Simulation summary

| Compound | Symmetry | System | Method | Remark | Result | observed |
|---|---|---|---|---|---|---|
| rhombohedral InB4NAs4 | R3m | (10-10) in-plane biaxial strain of +2.4%, no out-of-plane cell relaxation | MACE-MPA-0 (machine-learned potential) | - | softest optical mode frequency at q = 0 (negative if unstable) 46.91 cm⁻¹ | - |
| monoclinic Be2TeO | Cm | - | DD-PBE0 | - | calculated band gap 3.17 eV | - |
| orthorhombic Lu2MnNi3Ge4 | C222 | - | SevenNet-0 (machine-learned potential) | - | E_form -0.61 eV per atom | - |
| SnPtS2Se2 | P3m1 | - | MS2 | - | calculated smallest direct gap 1.462 eV | - |
| trigonal SrAl2H2 | P-3m1 | - | DFT-PBEsol | doubtful | phonon-limited basal-plane resistivity at room temperature 25.48 micro-ohm cm; phonon-limited electrical resistivity ρc at room temperature 27.80 micro-ohm cm; e-ph coupling constant 0.076; mean free path of electrons at room temperature 38.87 nm | - |
| tetragonal Sn2GeSi | P-4m2 | (001) in-plane biaxial strain of -1.5%, no out-of-plane cell relaxation | revM06 | - | calculated band gap 1.85 eV | - |
| CuAlSnSe4 | I-4 | -2% biaxial strain in the (001) plane | DD-RSH-CAM | - | calculated band gap 2.04 eV | unstrained CuAlSnSe4 (tetragonal): band gap 1.9 eV |
| MgCdSi2As4 | I-4 | +1.2% uniaxial strain along [110] | DFT-PBEsol | - | ΔE vs. the undeformed cell 0.758 meV atom⁻¹; axial stress under uniaxial loading (tensile positive) 0.858 GPa | - |
| rhombohedral Ga2Al2BAs5 | R3m | +1% isotropic strain within the (10-10) plane | DFT-HSE06 | - | calculated smallest direct gap 0.764 eV; ΔE vs. the undeformed cell 2.285 meV atom⁻¹; ⟨σ∥⟩ (tension positive) 1.715 GPa | - |
| tetragonal SrMg2SnSi | I4mm | - | DFT-PBEsol | doubtful | DOS near EF (about ±0.2 eV) 0.371 states/eV per atom | - |
| AlB2-type CaSi2 | P6/mmm | at a pressure of 2.5 GPa | HISS | - | average volume per atom 19.5 Å^3/atom | CaSi2 (P-3m1) at ambient pressure: volume 22.25 Å³/atom (diffraction) |
| Al2AsSb | P3m1 | -1.2% biaxial strain in the (10-10) plane | PET-MAD-S 1.6 (machine-learned potential) | - | lattice thermal conductivity (κxx + κyy + κzz)/3 at room temperature 36.70 W/(m K); in-plane (⊥ c) lattice thermal conductivity at room temperature 39.19 W/(m K); lattice thermal conductivity κL along c at room temperature 31.73 W/(m K); isotropic average of the lattice thermal conductivity tensor at room temperature in the absence of isotopic disorder 37.38 W/(m K) | - |
| AlB4N5 | R3m | - | PBEsol+D4 | - | E_form -1.19 eV per atom | - |
| PtAu5 | C2/m | at 4 GPa | DFT-HSE06 | - | calculated band gap 0.00 eV | - |
| AgZnVS4 | I-4 | - | BLYP | doubtful: the gap is so narrow that the bands may be inverted | electron effective mass m* 0.45 mₑ | - |
| tetragonal Nb2Pd | I4/mcm | - | DFT-PBEsol | doubtful: the average over energy may be far from the value at the Fermi level itself, and can even change the other way | DOS near EF (about ±0.2 eV) 1.115 states/eV per atom | - |